First-principles data

Tl2TiF6 [P-3m1]; r2SCAN+U+rVV10; cell volume per atom 16 Å³/atom
HfTi2Ir5 [Cmmm]; OFR2; cell volume per atom 15 Å³/atom
Y3Al3V2O12 [Ia-3d]; hybrid DFT (HSE06); cell volume per atom 11 Å³/atom
Y8O10(O2)F2 [C2/m]; DFT (r2SCAN); cell volume per atom 13 Å³/atom
PtCu6 [R-3m]; DFT (r2SCAN); cell volume per atom 12 Å³/atom
ZrWTeO8 [C2]; DFT (r2SCAN); cell volume per atom 13 Å³/atom
IrSiAsP [P2_1/c]; DFT (r2SCAN); cell volume per atom 17 Å³/atom
Li2NdCuOTeS [Pmmn]; r2SCAN+rVV10; cell volume per atom 18 Å³/atom
ZnTe2O6 [Pbcn]; hybrid DFT (HSE06); cell volume per atom 14 Å³/atom
Bi23MoAs7Te24Se [Cm]; r2SCAN+rVV10; cell volume per atom 33 Å³/atom
Y2Si3O3N4 melilite; DFT-PBEsol; cell volume per atom 12 Å³/atom
Cs2TlInBr6 [P21/c]; r2SCAN+rVV10; cell volume per atom 38 Å³/atom
KBa3Sr4Ir4Ta4O24 [P-3m1]; DFT (r2SCAN); cell volume per atom 13 Å³/atom
ScPt4In [Amm2]; DFT (r2SCAN); cell volume per atom 16 Å³/atom
BaNiC2 [P4/nmm]; DFT-PBEsol; cell volume per atom 20 Å³/atom
Ba4ZnNi2O9 [P321]; r2SCAN+U; cell volume per atom 14 Å³/atom
Zn5Te4Se [I-4]; DFT (r2SCAN); cell volume per atom 27 Å³/atom
CsTiTaO5 [Pnma]; hybrid DFT (HSE06); cell volume per atom 16 Å³/atom
K8Hg2In5VTe16 [P-42m]; r2SCAN+rVV10; cell volume per atom 34 Å³/atom
InTaO4 [Cmmm]; DFT (LDA); cell volume per atom 12 Å³/atom [experimental value: InTaO4 (P2/c): volume 11.98 Å³/atom (diffraction)]
Ba15GdMgSc15O40 [P1]; DFT (r2SCAN); cell volume per atom 15 Å³/atom
Ba2HoInSe5 [Cmc2_1]; r2SCAN+rVV10; cell volume per atom 30 Å³/atom
Nb2FeB2 [P4/mbm]; DFT (r2SCAN); cell volume per atom 11 Å³/atom
ZnC2O4·2H2O [C2/c]; DFT (r2SCAN); cell volume per atom 9 Å³/atom [experimental value: volume 9.58 Å³/atom (293 K, diffraction)]
Ti8Sn15MoO48 [Cmm2]; hybrid DFT (HSE06); cell volume per atom 11 Å³/atom
HfAs2 (hafnium diarsenide) [Pnma]; DFT (r2SCAN); cell volume per atom 19 Å³/atom
Tl2S3 [R-3m]; r2SCAN+rVV10; cell volume per atom 23 Å³/atom
Co3B (tricobalt boride) [I4/mcm]; DFT (r2SCAN); cell volume per atom 9 Å³/atom [experimental value: Co3B (Pnma): volume 9.54 Å³/atom (diffraction)]
Hf6Ta3Sn4C6 [P-3m1]; DFT-PBEsol; cell volume per atom 15 Å³/atom
KSnPS4 [P2_1]; DFT (r2SCAN); cell volume per atom 26 Å³/atom [experimental value: KSnPS4 (P21/c): volume 24.97 Å³/atom (100 K, diffraction)]
U2Nb3Al2Si2 [Pnma]; DFT (r2SCAN); cell volume per atom 19 Å³/atom
TaW2 [I4/mmm]; DFT-PBEsol; cell volume per atom 16 Å³/atom